Computed values

[DFT (PBEsol)] Hf3CN2 (Immm): cell volume per atom = 12 Å^3/atom
[rVV10] beta-PbO (Pbcm): cell volume per atom = 20 Å^3/atom [experiment: volume = 19.08 Å³/atom (diffraction)]